Calculations on triclinic FeRe3As10 (P-1, no. 2) with DFT-PBE yield an average volume per atom of 18.4 Å³ per atom.
With DFT-PBEsol, we obtain for tetragonal ZrHfSi2O8 (I-4m2, no. 119) an orientationally averaged effective hole mass (harmonic average) of 2.386 mₑ.
With DFT-PBE, we obtain for TiVO4 (Cmmm) (+1.5% biaxial strain in the (100) plane, other dimensions held) a D(E) averaged from about 0.2 eV below to about 0.2 eV above E_F of 0.525 states/eV per atom, a degree of spin polarisation around E_F of 99.90 %, a largest local spin magnetic moment μ_spin of 0.967 μ_B and a mean in-plane stress (negative in compression) of 8.005 GPa.
Calculations on tetragonal Zn3SSe2 (I-4m2, no. 119) with DFT-PBE yield a crystal density of 4.768 g/cc, an average nearest-neighbor distance of 2.428 Å, a lattice parameter a of 3.990 Å, a c-axis lattice parameter of 16.90 Å and an average distance from the Zn site to its 4 nearest neighbors of 2.442 Å.
With PET-OMat-S (machine-learned potential), we obtain for trigonal YAlO3 (P3m1, no. 156) (+2% (0001) biaxial strain, out-of-plane dimension fixed) a strain energy of 10.46 meV per atom and a mean in-plane stress (negative in compression) of 6.265 GPa.
As measured, BN (hexagonal, AA' stacking, P63/mmc) has a highest zone-centre phonon of 1366 cm⁻¹ (Raman spectroscopy). Calculations on wurtzite BN with DFT-PBE (remark: without LO-TO splitting) yield a top zone-centre optical mode of 1112 cm-1.
As measured, Mg0.5Zn0.5O (alloy, P63mc) has a band gap of 4.5 eV (film). Calculations on rhombohedral ordered Mg0.5Zn0.5O (R-3m, no. 166) ((0001) biaxial strain, ε = -0.5%) with PBE+D3(BJ) yield a calculated minimum direct energy gap of 2.991 eV.
Calculations on monoclinic SnBaF6 (P2/m, no. 10) with DFT-r2SCAN yield an effective mass of electrons of 0.68 mₑ.
Calculations on cubic FeN (Fm-3m, no. 225) (same cell size and shape as VN) with WC yield a magnetization M of 1.25 μB per atom.
With DFT (LDA), we obtain for Zn4Ta2O9 (P-3c1) (-0.5% biaxial strain in the (0001) plane) an orientationally averaged effective hole mass (harmonic average) of 1.457 mₑ, a strain energy of 0.623 meV per atom and a mean in-plane stress (negative in compression) of -1.815 GPa.
With AM05, we obtain for rhombohedral ordered Zr0.4Ti0.6N (R-3m, no. 166) ((0001) biaxial strain, ε = -0.5%) an average volume per atom of 10.3 Å³ per atom.
Calculations on monoclinic Cu2NCl (C2, no. 5) with DFT-PBEsol yield a D(E) averaged from about 0.2 eV below to about 0.2 eV above E_F of 0.437 states/eV per atom and an average electron speed at the Fermi level of 3.683 10⁵ m/s.
Calculations on a two-dimensional structure of GeBiSbTe4 (uniaxially strained by +1.5% along a shortest lattice vector) with HSE06@PBE yield a calculated minimum direct energy gap of 0.896 eV.
With DFT-PBEsol, we obtain for tetragonal InLiRb2Cl6 (P4/mmm, no. 123) an average volume per atom of 27.0 Å³ per atom.
Calculations on tetragonal Sr2NaSiI (P4mm, no. 99) (sheared by +6.75% between the [100] and [001] axes) with PET-MAD-S 1.6 (machine-learned potential) yield a strain energy of 1.609 meV per atom and a shear stress σ_s of 0.116 GPa.
With DFT-r2SCAN, we obtain for Ba4Zr2SnPbO12 (I4/mmm) (+1.12% shear strain between [110] and [001]) a calculated band-gap energy of 1.83 eV.
With mBJ, we obtain for rh-In2O3 (under uniaxial strain of +3% in the [0001] direction) (remark: doubtful) an orientationally averaged effective hole mass (harmonic average) of 1.661 mₑ.
With DFT-r2SCAN, we obtain for a two-dimensional structure of MoSSe (in-plane strain: +6%, biaxial) a strain energy of 96.44 meV per atom and an average in-plane stress (tensile positive) of 7.655 N/m.
Calculations on tetragonal PbSi2Ge3 (I-4m2, no. 119) (ordered Imm2 structure) with DFT-PBE yield a lattice parameter a of 4.118 Å, a c-axis lattice parameter of 17.93 Å, a crystal density of 5.259 g/cc and an average nearest-neighbor distance of 2.504 Å.
Calculations on hexagonal CrTiSb (P-62m, no. 189) with rev-vdW-DF2 (remark: doubtful: it includes the strain energy of another functional's geometry) yield a ΔH_f of -0.08 eV atom⁻¹.
With PBE+D3(BJ), we obtain for trigonal ordered In0.75Ga0.25Se (P3m1, no. 156) (+2% (0001) biaxial strain, out-of-plane dimension fixed) an average nearest-neighbor distance of 2.637 Å, a minimum distance from Ga to its nearest neighbors of 2.566 Å and a d_max from Ga to its first coordination shell of 2.639 Å.
Calculations on cubic perovskite BiKO3 with BLYP yield an average volume per atom of 17.2 Å³ per atom.
Calculations on hexagonal MnBe2 (P6_3/mmc, no. 194) with PW91 (remark: doubtful: it includes the strain energy of another functional's geometry) yield a ΔH_f of -0.25 eV atom⁻¹.
When Rh (Fm-3m) is measured, the C44 is 184 GPa (fcc, 300 K), the Poisson's ratio is 0.27, the longitudinal speed of sound is 6190 m/s (fcc, 293 K), the transverse speed of sound is 3470 m/s, or 3.47 km/s and the Debye temperature is 480 K (compiled low-temperature limit). With DFT-PBEsol, we obtain for Rh (Fm-3m) an elastic tensor component C44 of 208.9 GPa, a Poisson's ratio ν_H in the Hill approximation of 0.253, a longitudinal wave speed c_L in a polycrystal of 6.449 km s⁻¹, a transverse elastic wave velocity in the polycrystal of 3.709 km s⁻¹ and a θ_D from the mean sound velocity of 513.4 K.
With DFT-r2SCAN, we obtain for a two-dimensional structure of MgSnO2 (in-plane strain: -2%, biaxial) (remark: doubtful) an orientationally averaged effective hole mass (harmonic average) of 1.588 mₑ.
With DFT (LDA), we obtain for rhombohedral MgSiN2 (R3m, no. 160) (remark: doubtful) an orientationally averaged effective hole mass (harmonic average) of 0.915 mₑ.
Calculations on rhombohedral InCdGaO4 (R3m, no. 160) with DFT-PBE yield a ΔH_f of -1.47 eV atom⁻¹.
Calculations on orthorhombic WVTaC3 (Imm2, no. 44) with DFT-PBE yield a D(E) averaged from about 0.2 eV below to about 0.2 eV above E_F of 0.520 states/eV per atom, a polarization-averaged intraband plasma energy of 6.136 eV and a direction-averaged resistivity scaling figure of merit (ρ_0λ) of 7.239 10⁻¹⁶ Ω m².
With DFT-PBE, we obtain for tetragonal FeHf10Sb5 (I422, no. 97) a calculated band gap on the k-point mesh, which may exceed the true gap (0 if below 0.1 eV) of 0.00 eV.
With PET-OMAD-S (machine-learned potential), we obtain for CuAu-I ordered InGaAs2 (P-4m2) a Hill shear modulus of 28.84 GPa, a VRH Young's modulus of 74.16 GPa, a structural energy difference relative to the P3m1 form of -11.89 meV per atom, a Poisson's ratio ν_H in the Hill approximation of 0.286, a theoretical Vickers hardness (H_v, empirical model) of 4.354 GPa and a longitudinal wave speed c_L in a polycrystal of 4.196 km s⁻¹.
Calculations on Na5InGe2 (P21/m) (+1.6% uniaxial strain along [100]) with DFT-PBEsol (remark: doubtful: the average over energy may be far from the value at the Fermi level itself, and can even change the other way) yield a D(E) averaged from about 0.4 eV below to about 0.4 eV above E_F of 0.184 states/eV per atom.
With SevenNet-0 (machine-learned potential), we obtain for orthorhombic Sr6SiGeO2 (Pmma, no. 51) ((001) biaxial strain, ε = +1.6%) a strain energy of 2.860 meV per atom and a mean in-plane stress (negative in compression) of 1.066 GPa.